Computed values

compound; symmetry; theory; remark; energy of formation [eV/atom]; observed
AsGaMg2N4; Pmn21; PET-MAD-S 1.6 (machine-learned potential); -; -0.7; -
Au2RhZr; P4/mmm; SCAN; -; -0.6; -
ordered Cs0.5K1.5S; P-4m2; DFT-PBEsol; -; -1.0; -
cubic O3PbTi; Pm-3m; TPSS; -; -2.4; O3PbTi (macedonite, P4mm): formation enthalpy -1198.7 kJ/mol (298.15 K)
GaI4Li2Na; I4/mmm; DFT (LDA); -; -1.3; -
B20 GeRh; P213; DFT-PBEsol; -; -0.6; GeRh (Pnma): formation enthalpy -0.59 eV per atom (by direct synthesis calorimetry)
Zn2CdHgS4; P-42m; rev-vdW-DF2; -; -0.7; -
Au6GaHf; P4/mmm; PET-OMat-S (machine-learned potential); doubtful: it relaxed to a cell whose proportions differ from the given one's by over 8%; -0.2; -